DFT results

compound	space group	case	theory	remark	result	observed
trigonal elemental selenium	P3₁21	Va_Se (q = 0), 27-atom cell, from the pure elements	PBE+D3(BJ)	-	formation energy 1.30 eV	-
rhombohedral AlMn₃Mg₂Se₈	R-3m	Cu_Mg, 1 in 4	SevenNet-0 (machine-learned potential)	-	substitution energy E_sub 2.04 eV	-
monoclinic cobalt monogermanide	-	(100) surface plane, 16.9 Å film	LDA	-	density of states within about 0.2 eV of the Fermi energy 0.645 states/eV per atom	-
trigonal Mg₂H₂O₃	P-3m1	P_O (6-fold site), 1 in 12	PBEsol+D3(BJ)	doubtful	net spin magnetic moment per cell 0.000 μ_B; largest local spin magnetic moment μ_spin 0.000 μ_B	-
phenacite-type germanium(IV) nitride	-	(0001) surface plane, 6.2 Å film	LDA	-	electron affinity (EA) 5.18 eV	-
tetragonal silver(I) iodide	I-4m2	under +3% of biaxial strain in the (001) plane	HSE06	-	calculated largest eigenvalue gap in the neighborhood of the Fermi level 2.465 eV; calculated gap between the highest occupied and lowest unoccupied levels 2.465 eV	unstrained AgI (phase not stated): band gap = 2.8 eV (direct)
alpha-germanium(II) sulfide	-	two-dimensional (2D) nanosheet, 4 layers	LDA+SOC	-	electron affinity (EA) 3.87 eV	GeS (Pnma): electron affinity = 4.11 eV (photoemission ionisation energy minus band gap)
monoclinic SiGe₃O₈	C2	-	PBEsol	-	average volume per atom 14.7 Å3/atom	-